compound & space group & system & functional & mean atomic volume [Å^3/atom] & experimental value \\
\hline
Ta3WSiTe4 & C2/m, monoclinic & - & r2SCAN+rVV10 & 25.9 & - \\
NO & P21/m & - & r2SCAN+D4 & 14.6 & - \\
PaO3 & R-3m, rhombohedral & - & r2SCAN meta-GGA & 10.3 & - \\
Ba4Mn2Nb2O11 & Pm, monoclinic & - & r2SCAN+U & 15.4 & - \\
3R-AgScO2 & - & - & r2SCANh & 13.7 & - \\
NiScSe & Pnma & no spin & r2SCAN meta-GGA & 15.3 & - \\
Pb2AlF7 & Cc & - & DFT (PBE) & 15.7 & - \\
Mg5S3Cl4 & C2/m & - & r2SCAN meta-GGA & 20.5 & - \\
pyrite-type TiO2 & Pa-3 & - & r2SCAN meta-GGA & 9.6 & TiO2 (P42/mnm): volume = 10.39 Å³/atom (300 K, diffraction) \\
KPtF6 & R-3 & - & r2SCAN meta-GGA & 14.4 & - \\
Tm3Pd3Ge2Si & P-62m, hexagonal & - & DFT (PBE) & 18.6 & - \\
LaFeTh2O6 & R-3m & - & r2SCAN+U & 16.1 & - \\
NaOsSn4 & I4/mcm, tetragonal & - & r2SCAN meta-GGA & 22.7 & - \\
KNaMnSi4O10 & P-1, triclinic & - & r2SCAN+U & 13.9 & volume = 13.92 Å³/atom (diffraction) \\
Mg2VNi3Sb3 & Imm2 & - & r2SCAN meta-GGA & 17.5 & - \\
Mn4Zn3Ga & P4/mmm & - & r2SCAN meta-GGA & 14.1 & - \\
Pd6SnSb & Fm-3m, cubic & - & r2SCAN meta-GGA & 16.1 & - \\
cubic antiperovskite Ca3PbO & - & - & r2SCAN meta-GGA & 22.6 & volume = 22.77 Å³/atom (diffraction) \\
VSBr & Pmmn, orthorhombic & - & r2SCAN meta-GGA & 23.7 & - \\
HoCo4B4 & P42/nmc & - & DFT (PBE) & 9.7 & - \\
UZr2Nb2 & R-3m, rhombohedral & - & DFT (PBE) & 20.4 & - \\
InAlO3 & R3m, rhombohedral & - & r2SCAN meta-GGA & 10.9 & - \\
LiSmSb2 & I4/mmm, tetragonal & - & r2SCAN meta-GGA & 25.4 & - \\
TlSbSe2 & P2_1/m, monoclinic & - & HSE06+D3 & 26.4 & TlSbSe2 (Cmmm): volume = 28.21 Å³/atom (diffraction) \\
CuGaSnSe4 & I-4, tetragonal & - & r2SCAN+rVV10 & 24.7 & - \\
Na5Cr2Nb3O10 & P-6m2, hexagonal & - & r2SCAN meta-GGA & 10.7 & - \\
pyrophyllite-1Tc (AlSi2O5(OH)) & - & - & r2SCAN+D4 & 10.4 & - \\
MnNi9Ga2 & P4/mmm, tetragonal & - & r2SCAN meta-GGA & 11.1 & - \\
K4MnCl6 & Im-3m, cubic & - & r2SCAN+U & 31.9 & - \\
KAg4Br5 & C222_1, orthorhombic & - & r2SCAN+rVV10 & 25.5 & - \\
LiMn4GaSe6 & P6_3, hexagonal & - & HSE06 hybrid DFT & 25.2 & - \\
LaGa2Sn2 & P4/nmm, tetragonal & - & DFT (PBE) & 26.3 & - \\